N2O3Ti3 [Cmcm] was studied in DD-r²SCANH, where its excess of the least direct gap over the band gap by DD-r2SCANH equals 0.11 eV.
Within r2SCAN, intermetallic KPd2Pb [Pmmn] is found to have a formation energy of -0.26 eV/atom.
NiMnSc2O6 [P21/c] (gap: own, wavelength: 413, thickness: 200) was studied in r²SCAN+U with independent particles and r²SCAN+U's gap, where its spread of the onset of absorption between polarisations equals 0.05 eV, its absorption coefficient at 413 nm equals 20.80 per μm, its limiting solar efficiency of a film 200 nm thick equals 13.9 % and its electronic permittivity by independent particles equals 6.24.
Within r²SCANh, of the electrons alone, at long wavelengths, LuZnGaO4 (lutetium zinc gallium oxide) [P2/m] is found to have a birefringence of 0.021 and a refractive index of 1.928.
Ca5B3N6 [Im-3m] was studied in G₀W₀@r²SCAN, where its narrowing of the bands at the Fermi level by G0W0 from r2SCAN equals -25 %, its occupied bandwidth by G0W0 from r2SCAN equals 1.47 eV and its quasiparticle weight Z at the Fermi level by G0W0 from r2SCAN equals 0.616.
When Ga2HgSe4 (I-4) is measured, the density is 6.1 g/cm³ (direct experimental density, not x-ray). defect chalcopyrite Ga2HgSe4 [I-4] was studied in r2SCAN, where its density equals 5.95 g/cm³, its energy above competing phases equals -31 meV/atom and its cohesive energy equals 2.93 eV/atom.
Within r2SCAN, Ti3AuN (titanium gold nitride) [Cmcm] is found to have a volume of 14.1 Å³/atom.
Experimentally, AgGaSe2 (I-42d) has a thermal conductivity of 1 W/(m K) (295 K). Within Boltzmann equation in PET-MAD, on a structure that the potential relaxed and DFT didn't, chalcopyrite AgGaSe2 [I-42d] (temperature: 300) is found to have a mean lattice thermal conductivity at 300 K by the Boltzmann equation in a learned potential of 0.93 W/(m K), a lattice thermal conductivity in its best direction at 300 K by the Boltzmann equation in a learned potential of 0.99 W/(m K), a lattice thermal conductivity in its worst direction at 300 K by the Boltzmann equation in a learned potential of 0.81 W/(m K), a ratio of the best direction's lattice thermal conductivity to the worst's at 300 K by the Boltzmann equation in a learned potential of 1.22, a mean lattice thermal conductivity with one isotope of each element at 300 K by the Boltzmann equation in a learned potential of 0.94 W/(m K) and a mean width of the phonons, as a share of their frequency, at 300 K by the Boltzmann equation in a learned potential of 4.39 %.
Within r²SCAN+U+rVV10, Cs2MnCl4 (cesium manganese chloride) [I4/mmm] is found to have a density of 3.51 g/cm³ and an energy above competing phases of -3 meV/atom.
Within Boltzmann equation in r²SCAN, ZnRuO4 [P2/c] (remark: without scattering by spins) is found to have a ratio of the best direction's lattice thermal conductivity to the worst's at 300 K by the Boltzmann equation in r2SCAN of 2.16, a lattice thermal conductivity in its worst direction at 300 K by the Boltzmann equation in r2SCAN of 3.49 W/(m K) and a mean lattice thermal conductivity in r2SCAN at 300 K of 5.1 W/(m K).
Ca2WO5 [P21/c] was studied in HSE06, where its magnetic moment equals 0.00 μB/atom.
the (310) intermetallic RbAu3Ga2 surface [Pnma] was studied in r2SCAN, where its surface energy equals 0.62 J/m2.
intermetallic Fe8Co2Ga [R3m] was studied in r2SCAN, where its largest atomic moment equals 2.99 μB, its magnetisation equals 2.25 T, its size of the spin polarisation at Fermi level equals 23 % and its lead of parallel spins over the best other order equals 39 meV per magnetic atom.
Mg2ZnTe3 [Cmc21] was studied in HSE06, where its formation energy equals -0.89 eV/atom.
O6PbSb2 [P-31m] was studied in r2SCAN, where its magnetic moment equals 0.00 μB/atom.
BaCd4Ge2 (barium cadmium germanide) [Cmmm] was studied in r2SCAN, where its shear modulus equals 25 GPa and its Young's modulus equals 66 GPa.
Within HSE06, on the structure from r²SCAN, of the electrons alone, at long wavelengths, wolframite InTaO4 [P2/c] is found to have a birefringence in HSE06 of 0.074 and a refractive index in HSE06 of 2.061.
Within r2SCAN, the (010) surface plane of Zr2NbC2 (zirconium niobium carbide) [C2/m] is found to have a surface energy of 1.78 J/m2.
Within r²SCAN+rVV10, CsDyS2 [P63/mmc] is found to have a largest acousto-optic figure of merit for longitudinal sound of 9.74 10⁻¹⁵ s³/kg, a largest Brillouin figure n⁷p²/ρv of 333 10⁻⁹ m² s/kg, a change of the mean refractive index with pressure of 14.02 10⁻³ per GPa and a largest stress-optic coefficient of 5.38 per TPa.
Within HSE06, on the structure from r²SCAN+rVV10, In2S5 [C2/m] is found to have an electronic permittivity in HSE06 of 7.71.
GeNTi3 [Cmcm] was studied in r2SCAN, where its resistivity at 300 K of a square wire 8 nm wide in r2SCAN, with any correction for spin-orbit coupling equals 23.0 μΩ cm, its Drude lifetime of the electrons at 300 K in r2SCAN, with any correction for spin-orbit coupling equals 15.0 fs, its phonon-limited resistivity at 77 K by Ziman's formula in r2SCAN, with any correction for spin-orbit coupling equals 2.61 μΩ cm, its plasma energy in r2SCAN, with any correction for spin-orbit coupling equals 3.26 eV, its rise of the phonon-limited resistivity with temperature at 300 K equals 0.415 % per K and its ratio of the highest to the lowest resistivity by direction in r2SCAN, with any correction for spin-orbit coupling equals 4.32.
Within r2SCAN, Sr3Fe2O5 (strontium iron oxide) [Immm] is found to have a shear modulus of 61 GPa and a Young's modulus of 154 GPa.
Mn3As [Cmcm] was studied in r²SCAN+DMFT at 600 K with a fixed double counting, paramagnetic, with an assumed rate for phonons, where its resistivity at 600 K by DMFT equals 231 μΩ cm and its Seebeck coefficient at 600 K by DMFT equals -8.5 μV/K.
Within r2SCAN, AsBiCd2O6 [Cmc21] is found to have a density of 7.09 g/cm³, an energy above competing phases of -25 meV/atom and a cohesive energy of 3.81 eV/atom.
MnPd3O6 (manganese palladium oxide) [Cmmm] (temperature: 300, mass of: O, mass: 32.0) was studied in Boltzmann equation in r²SCAN+U, with O's mass set to 32 (remark: without scattering by spins), where its lattice thermal conductivity along b at 300 K by the Boltzmann equation in r2SCAN+U, with one element's mass changed equals 13.48 W/(m K) and its lattice thermal conductivity along c at 300 K by the Boltzmann equation in r2SCAN+U, with one element's mass changed equals 22.88 W/(m K).
Within r2SCAN, the (001) HLuO2 surface [P21/m] is found to have a surface energy of 0.40 J/m2.
Within r2SCAN, WC-type BRu is found to have a formation energy of -0.36 eV/atom.
Mg2GaCr3S8 (magnesium gallium chromium sulfide) [R-3m] was studied in r2SCAN, where its largest atomic moment equals 2.78 μB, its magnetisation equals 0.00 T and its lead of parallel spins over the best other order equals -9 meV per magnetic atom.
GeHgO6Te [P312] was studied in HSE06, where its calculated least direct gap equals 3.19 eV and its calculated band gap with spin-orbit coupling equals 2.29 eV.
Within r2SCAN, HfZr2N4 (hafnium zirconium nitride) [Pnma] is found to have a density of 8.05 g/cm³, an energy above competing phases of -7 meV/atom and a cohesive energy of 7.11 eV/atom.
In experiments on KZrSnF7 (Pmna), the volume is 15.50 Å³/atom (diffraction). Within PBE0, KZrSnF7 [Pmna] is found to have a volume of 15.8 Å³/atom.
CsCd2I5 (cesium cadmium iodide) [P21/m] was studied in G₀W₀@r²SCAN (with r²SCAN's spin-orbit coupling added), where its calculated least direct gap by G0W0 with spin-orbit coupling equals 3.87 eV and its calculated excess of the least direct gap over the band gap by G0W0 with spin-orbit coupling equals 0.00 eV.